Crystal & Space group & Case & Method & Remark & Volume [Å³ per atom] & experimental value \\
\hline
monoclinic La$_{2}$Se$_{3}$ & P2$_{1}$/m & - & r2SCAN+rVV10 & - & 32.3 & - \\
NbW & Cmme & - & GGA-PBEsol & - & 16.5 & - \\
tetragonal Sr$_{2}$SiAl$_{7}$ & P$\bar{4}$m2 & - & DFT-LDA & - & 21.0 & - \\
NbBSe & R-3m & - & rVV10 & - & 15.5 & - \\
Sn2Pb3Se2Te3 & R3m & -1.6% uniaxial strain along [1-100] & GGA-PBEsol & - & 30.2 & - \\
ScZrTi2Sb2 & I4mm & - & PET-OMat-S (machine-learned potential) & - & 20.9 & - \\
tetragonal Ca$_{2}$LaInO & P4/mmm & - & GGA-PBEsol & - & 23.5 & - \\
trigonal ordered In$_{0.25}$Al$_{0.75}$Sb$_{0.25}$As$_{0.75}$ & P3m1 & -3% biaxial strain parallel to (10$\bar{1}$0) & GGA-PBEsol & - & 24.6 & - \\
Sr2SbI & R-3m & - & PET-OMAD-S (machine-learned potential) & - & 38.2 & - \\
tetragonal ordered Mg$_{0.5}$Cd$_{0.25}$Zn$_{0.25}$Se & P$\bar{4}$m2 & -1% biaxial strain parallel to (110) & r²SCAN & - & 25.8 & - \\
monoclinic PtNiTe$_{4}$ & P2/m & - & vdW-DF3-opt1 & - & 23.5 & - \\
NiO & R-3m & -1% uniaxial strain along [1-100] & HSE & - & 9.1 & unstrained NiO (Fm-3m): volume = 9.08 Å³/atom (diffraction) \\
monoclinic ordered Na$_{1.5}$Li$_{0.5}$SrO$_{2}$ & Cm & - & MACE-MPA-0+D3(BJ) (machine-learned potential) & - & 14.6 & - \\
Ta$_{2}$AlC MAX phase & P6$_{3}$/mmc & - & GGA-PBEsol & - & 14.1 & - \\
wolframite-type ScNbO$_{4}$ & - & - & DFT-LDA & - & 11.1 & - \\
rhombohedral ordered MgSe$_{0.5}$Te$_{0.5}$ & R3m & - & PBEsol+D3(BJ) & - & 28.6 & - \\
2H-VSe$_{2}$ & P6$_{3}$/mmc & - & DFT-LDA & doubtful & 18.5 & - \\
orthorhombic ordered Sn$_{0.4}$Si$_{0.1}$Ge$_{0.5}$ & Imm2 & -1% biaxial strain parallel to (010) & DFT-LDA & - & 25.4 & - \\
Cs2KOI & P4/mmm & - & vdW-DF3-opt1 & - & 35.3 & - \\
half-Heusler TaFeSb & F$\bar{4}$3m & +2.4% biaxial strain parallel to (111) & DFT-LDA & - & 17.0 & - \\
sodalite-type Mg$_{4}$P$_{6}$N$_{12}$S & - & - & Hartree-Fock & - & 12.3 & volume = 12.37 Å³/atom (diffraction) \\
cubic MgZrIrAl & F$\bar{4}$3m & - & PBE0 & - & 16.4 & - \\
BaCa & P63/mmc & - & GGA-PBEsol & - & 48.1 & - \\
monoclinic PbCdSn$_{2}$Se$_{4}$ & P2/m & uniaxial [100] strain of -0.75% & PET-MAD-S 1.6 (machine-learned potential) & - & 26.8 & - \\